PBE gives tetragonal ScAuGe (P4₂/mmc) a ρ_calc of 8.045 g/cm³ and a mean NN distance of 2.785 Å. PBEsol gives monoclinic ScGaAl₂N₄ (P2/m) a ρ_calc of 5.001 g/cm³, a mean NN distance of 2.064 Å, a lattice parameter a of 5.118 Å, a length of lattice vector b of 2.987 Å, a c of 5.168 Å and a conventional unit cell angle β of 109.2 °. PBEsol gives cubic CsPbF₃ (Pm3̄m) (-0.75% (001) biaxial strain) a ρ_calc of 6.019 g/cm³, a mean NN distance of 2.586 Å, a distance from fluorine to the closest atom in its first coordination shell of 2.384 Å, a d_max from F to its first coordination shell of 2.410 Å and an εzz (z normal to the (001) plane) of 0.340 %. When unstrained CsPbF3 (Pm-3m) is measured, the density is 6 g/cm³. PBE predicts that monoclinic In₃AlN₄ (C2/m) has a ρ_calc of 7.437 g/cm³, a mean NN distance of 2.204 Å, a lattice parameter a of 10.72 Å, a length of lattice vector b of 3.220 Å, a c of 5.615 Å and a conventional unit cell angle β of 100.1 °. PBEsol gives cubic WC (F4̄3m) a ρ_calc of 12.81 g/cm³, a mean NN distance of 2.020 Å, a lattice parameter a of 4.666 Å and a closest interatomic contact involving tungsten of 2.020 Å. In the lab, WC (P-6m2) shows a density of 15.77 g/cm³ (X-ray). PBEsol gives tetragonal RbFeCl₄ (P4/mmm) a ρ_calc of 2.759 g/cm³, a mean NN distance of 2.549 Å, a lattice parameter a of 4.704 Å, a c of 7.702 Å and a mean first-shell distance at the Cl site of 2.337 Å. PBEsol predicts that orthorhombic TiSn₃O₈ (Cmmm) has a ρ_calc of 6.262 g/cm³, a mean NN distance of 2.006 Å, a lattice parameter a of 6.678 Å, a length of lattice vector b of 6.688 Å, a c of 6.317 Å and an avg. NN distance at the Sn site (6 neighbors) of 2.068 Å. PBEsol gives orthorhombic GaSbSeTe₂ (Imm2) a ρ_calc of 6.580 g/cm³, a mean NN distance of 2.891 Å, a lattice parameter a of 4.131 Å, a length of lattice vector b of 5.991 Å, a c of 21.44 Å and an avg. NN distance at the Ga site (6 neighbors) of 2.939 Å. PBE predicts that orthorhombic Cu₂PbP₂Cl₂ (Fmm2) has a ρ_calc of 4.716 g/cm³, a mean NN distance of 2.353 Å, a lattice parameter a of 6.606 Å, a length of lattice vector b of 7.755 Å and an avg. NN distance at the Pb site (4 neighbors) of 2.866 Å. PBEsol gives ZrSe2 (Fm-3m) a ρ_calc of 6.005 g/cm³, a mean NN distance of 2.818 Å, a lattice parameter a of 6.508 Å and an avg. NN distance at the Se site (4 neighbors) of 2.818 Å. Measurements on ZrSe2 (P-3m1) find a density of 5.47 g/cm³. PBEsol predicts that trigonal Li₂ClI (P3m1) has a ρ_calc of 2.851 g/cm³, a mean NN distance of 2.443 Å, a lattice parameter a of 4.198 Å, a c of 6.725 Å and an avg. NN distance at the Li site (4 neighbors) of 2.567 Å. PBE predicts that hexagonal VN (P6₃/mmc) has a ρ_calc of 6.194 g/cm³, a mean NN distance of 2.070 Å, a lattice parameter a of 2.754 Å, a c of 5.303 Å and a closest interatomic contact involving vanadium of 2.070 Å. In experiments on VN (face-centred cubic, Fm-3m), the density is 6.13 g/cm³. PBEsol predicts that pyrite-type PtSb2 (Pa-3) has a ρ_calc of 10.81 g/cm³, a mean NN distance of 2.676 Å, a lattice parameter a of 6.459 Å and an avg. NN distance at the Sb site (4 neighbors) of 2.711 Å. When PtSb2 (Pa-3) is measured, the density is 10.91 g/cm³ (geversite, pyrite type) and a = 6.44 Å. PBEsol gives monoclinic LaGe₂TaO₆ (C2/m) a ρ_calc of 6.330 g/cm³, a mean NN distance of 1.999 Å, a lattice parameter a of 9.800 Å, a length of lattice vector b of 5.463 Å, a c of 6.656 Å and a conventional unit cell angle β of 124.3 °. PBE predicts that orthorhombic TaMoGe₂Si₂ (Amm2) has a ρ_calc of 8.791 g/cm³, a mean NN distance of 2.693 Å, a lattice parameter a of 4.688 Å, a length of lattice vector b of 4.694 Å, a c of 8.211 Å and an avg. NN distance at the Ta site (10 neighbors) of 2.716 Å. PBE+D3(BJ) predicts that ZnGeN2 (P-6m2) has a ρ_calc of 5.323 g/cm³, a mean NN distance of 1.881 Å, a lattice parameter a of 3.259 Å, a c of 5.632 Å and an avg. NN distance at the Ge site (3 neighbors) of 1.881 Å. PBE predicts that rhombohedral ZrNb (R3̄m) has a ρ_calc of 7.381 g/cm³, a mean NN distance of 3.079 Å, a lattice parameter a of 3.086 Å, a c of 15.07 Å and an avg. NN distance at the Zr site (12 neighbors) of 3.083 Å. PBE predicts that rhombohedral Hf₃C₂ (R3m) has a ρ_calc of 12.34 g/cm³, a mean NN distance of 2.250 Å, a lattice parameter a of 3.302 Å, a c of 23.93 Å and a mean first-shell distance at the Hf site of 2.296 Å. PBE gives rhombohedral Zr₅SiN₈ (R3̄m) a ρ_calc of 5.491 g/cm³, a mean NN distance of 2.056 Å, a lattice parameter a of 6.433 Å, a c of 15.09 Å and a mean first-shell distance at the Zr site of 2.170 Å. PBEsol gives trigonal Hf₂MoCN₂ (P3m1) a ρ_calc of 12.30 g/cm³, a mean NN distance of 2.182 Å, a lattice parameter a of 3.168 Å, a c of 7.655 Å and an avg. NN distance at the Hf site (6 neighbors) of 2.234 Å. PBEsol predicts that t-ZrO₂ has a ρ_calc of 6.145 g/cm³, a lattice parameter a of 3.587 Å and a c of 5.176 Å. Measurements on it find a density of 6.1 g/cm³ (tetragonal) and a = 5.11 Å (tetragonal, face-centred fluorite-type cell). PBEsol predicts that Nb3Sn (Pm-3m) has a ρ_calc of 9.083 g/cm³, a mean NN distance of 2.951 Å, a lattice parameter a of 4.173 Å and an avg. NN distance at the Nb site (12 neighbors) of 2.951 Å. As measured, Nb3Sn (Pm-3n) has a density of 8.92 g/cm³. PBEsol gives tetragonal TaSbS₅ (I4mm) a ρ_calc of 3.360 g/cm³, a mean NN distance of 2.352 Å, a lattice parameter a of 6.058 Å, a c of 12.47 Å and an avg. NN distance at the Sb site (5 neighbors) of 2.891 Å. PBE predicts that PbGe (I-4m2) has a ρ_calc of 8.797 g/cm³, a mean NN distance of 2.980 Å, a lattice parameter a of 5.741 Å, a c of 3.205 Å and an avg. NN distance at the Ge site (6 neighbors) of 3.055 Å. PBEsol gives Sc2InBN4 (P2/m) a ρ_calc of 4.469 g/cm³, a mean NN distance of 1.760 Å, a lattice parameter a of 5.355 Å, a length of lattice vector b of 3.352 Å, a c of 5.645 Å and a conventional unit cell angle β of 95.28 °. PBE+D3(BJ) predicts that tetragonal ZnSnO₂ (P4mm) has a ρ_calc of 5.349 g/cm³, a mean NN distance of 2.075 Å, a lattice parameter a of 3.888 Å and an avg. NN distance at the Zn site (4 neighbors) of 2.021 Å. PBEsol gives Mg5In (R32) a ρ_calc of 2.928 g/cm³, a mean NN distance of 3.149 Å, a lattice parameter a of 5.488 Å, a c of 15.41 Å and an avg. NN distance at the In site (12 neighbors) of 3.161 Å. PBE predicts that rhombohedral Cd₃BiO₈ (R3̄m) has a ρ_calc of 5.178 g/cm³, a mean NN distance of 2.168 Å, a lattice parameter a of 6.790 Å, a c of 16.25 Å and an avg. NN distance at the Cd site (6 neighbors) of 2.250 Å. PBEsol predicts that cubic Cs₂LiIrC₆N₆ (Fm3̄m) (+3.6% (001) biaxial strain) has a ρ_calc of 3.209 g/cm³, a mean NN distance of 1.615 Å, a distance from carbon to the closest atom in its first coordination shell of 1.172 Å, a d_max from C to its first coordination shell of 1.175 Å and an εzz (z normal to the (001) plane) of -1.763 %. r²SCAN predicts that ScInO3 (Cm) has a ρ_calc of 5.478 g/cm³, a mean NN distance of 2.061 Å, a lattice parameter a of 12.00 Å, a length of lattice vector b of 3.217 Å, a c of 6.824 Å and a conventional unit cell angle β of 107.0 °. PBEsol gives β-NaFeO2-type MgSiN₂ a ρ_calc of 3.132 g/cm³, a mean NN distance of 1.827 Å, a lattice parameter a of 5.276 Å, a length of lattice vector b of 6.472 Å, a c of 4.994 Å and an avg. NN distance at the Mg site (4 neighbors) of 2.093 Å. In experiments on it, the density is 3.12 g/cm³ (X-ray density, X-ray powder diffraction) and a = 5.272, b = 6.473, c = 4.986 Å (300 K, time-of-flight neutron powder diffraction, on the paper's own axes). PBE predicts that tetragonal Fe₁₃Mn₃ (P4/mmm) has a ρ_calc of 8.218 g/cm³, a mean NN distance of 2.440 Å, a lattice parameter a of 5.666 Å, a c of 5.608 Å and an avg. NN distance at the Mn site (8 neighbors) of 2.442 Å.